DFT results

Y2Sc2Ge2N (space group I4/mmm) by hybrid DFT (HSE06) → near-Fermi-level density of states (DOS, window half-width ≈ 0.2 eV) 0.573 states/eV per atom
trigonal FrRb$_2$Br$_3$ (space group P$\bar{3}$m1, #164) by PET-MAD-S 1.6 (machine-learned potential) → frequency of the lowest Γ-point optical mode (negative values denote imaginary frequencies) 27.15 1/cm
tetragonal Cr$_4$AgZnSe$_8$ (space group I$\bar{4}$m2, #119), substitutional Br on the Se site (next to 1 Ag and 3 Cr), site fraction 1/16 by PBEsol+DMFT → maximum PM-phase persistent d-shell moment 3.318 μB, largest instantaneous d-electron local moment 3.525 μB
rhombohedral Zr$_2$MoFe$_3$ (space group R$\bar{3}$m, #166) by DFT (r2SCAN) → near-Fermi-level density of states (DOS, window half-width ≈ 0.4 eV) 0.710 states/eV per atom, largest single-site spin moment (m$_{max}$) 2.518 μB
tetragonal ordered MgS$_{0.8}$Se$_{0.2}$ (space group I4/mmm, #139), substitutional Au on the Mg site (next to 2 S and 4 Se), site fraction 1/25 by N12 (remark: doubtful: the moment doesn't fit the electron count, so bands are partly filled on this k-mesh) → M$_{tot}$ per cell 0.778 μB, largest single-site spin moment (m$_{max}$) 0.195 μB
tetragonal Ta$_5$Mo (110) surface (space group P4/mmm, #123), 9.2 Å thick by PET-OMat-S (machine-learned potential) → γ$_{surf}$ 2.32 J/m2
orthorhombic ordered Sr$_{0.5}$Ca$_{0.5}$Ga$_2$O$_4$ (space group Imm2, #44), neutral Ca self-interstitial, 28-atom supercell, referenced to the pure elements by DFT (r2SCAN) → ΔE$_f$ -0.76 eV
CsH (space group P63/mmc) by DFT (PBEsol) → mean atomic volume 29.6 A^3/atom; vs expt.: CsH (Fm-3m): volume = 32.40 Å³/atom (diffraction)
YMnCrSi2 (space group I-4m2), La substituting for Y, 1 in 5 by hybrid DFT (HSE06) → near-Fermi-level density of states (DOS, window half-width ≈ 0.4 eV) 0.256 states/eV per atom, spin polarisation near the Fermi level 20.78 %, M$_{tot}$ per cell 1.129 μB, largest single-site spin moment (m$_{max}$) 4.055 μB
tetragonal CdSnWO$_6$ (100) surface (space group P4$_2$nm, #102), 7.3 Å thick by DFT (PBEsol) → conduction band minimum below the vacuum level 5.19 eV
fluorite-type PtSn2 (space group Fm-3m), Sb substituting for Sn, 1 in 16 by DFT (r2SCAN) → energy of substitution 0.47 eV
SbSeCl (space group R-3m), sheet, 2 layers by HSE06+BSE → ground-state direct-exciton binding energy 0.391 eV, lowest bright exciton energy 1.960 eV
hexagonal CaCu$_2$Zn$_3$ (space group P6/mmm, #191) by DFT (r2SCAN) → near-Fermi-level density of states (DOS, window half-width ≈ 0.4 eV) 0.430 states/eV per atom
rhombohedral NbW$_3$S$_8$ (space group R$\bar{3}$m, #166) by r²SCAN+D3(BJ) → near-Fermi-level density of states (DOS, window half-width ≈ 0.4 eV) 0.369 states/eV per atom
TiMo2S3Se3 (space group Cm), P substituting for S (next to 1 Mo and 2 Ti), 1 in 9 by r²SCAN+D3(BJ) → cell parameter a 12.37 Å, lattice parameter b 3.321 Å, cell parameter along the c axis 10.05 Å, average bond length at the dopant site (3 nearest neighbors) 2.371 Å, change in cell volume per atom 1.196 %
monoclinic CaPbBi$_2$As$_2$O$_{12}$ (space group C2, #5) by DFT (PBEsol) → theoretical energy gap 1.03 eV